First-principles data

| Crystal | Space group | Case | Functional | Remark | Result | lab value |
|---|---|---|---|---|---|---|
| L12 FePd3 | - | - | PBEsol+SOC | - | magnetization M 1.07 μB per atom | saturation moment per atom 1.147 μB (experimental moment per unit cell) |
| Pd3Cu2 | R-3m | - | PET-OMAD-S (machine-learned potential) | - | ΔH_f -0.03 eV per atom | - |
| CoAg | P2_1/m | - | r²SCAN | without LO-TO splitting | highest optical phonon frequency at Γ 246 cm^-1 | - |
| Ti3Mo4 | I4/mmm | -0.8% biaxial strain in the (001) plane | GGA-PBEsol | - | atomic volume 15.4 A^3/atom | - |
| Ba2MnIn2O6 | R-3m | - | GGA-PBEsol | - | crystallographic density D_x 6.018 g/cc; mean nearest-neighbour (NN) spacing 2.076 Å; cell length a 6.126 Å; cell parameter along the c axis 16.69 Å; average distance from the In site to its 3 nearest neighbors 2.061 Å | - |
| wurtz-kesterite copper zinc silicon sulfide | - | under uniaxial strain of -1.5% in the [100] direction | HSE | - | theoretical band gap E_g 3.17 eV | unstrained Cu2ZnSiS4 (orthorhombic, wurtzite-derived, Pmn21): band gap 3.04 eV |
| TiPdPb | F-43m | - | SOGGA11-X | - | theoretical minimum direct band gap 2.878 eV | - |
| HfPd3Si4 | Pm | - | GGA-PBEsol | - | ΔH_f -0.47 eV per atom | - |
| Ca2GeAs2 | Cmc2_1 | using the Ca2GeP2 cell parameters | AK13 | - | theoretical minimum direct band gap 1.150 eV | - |
| Mn4CoPtNi4 | P4/m | (001) biaxial strain, ε_∥ = +3%, ε_⊥ = 0 | r²SCAN | not the ground state | magnetization M 1.98 μB per atom | - |
| chlorogermane | Cmc2_1 | under 4 GPa | rev-vdW-DF2 | doubtful | hole eff. mass (directional harmonic avg.) 0.952 m₀ | - |
| In4N3P | Pm | - | r²SCAN | - | cell length a 6.015 Å; lattice constant b 3.685 Å; cell parameter along the c axis 6.438 Å; crystallographic density D_x 6.194 g/cc; mean nearest-neighbour (NN) spacing 2.211 Å | - |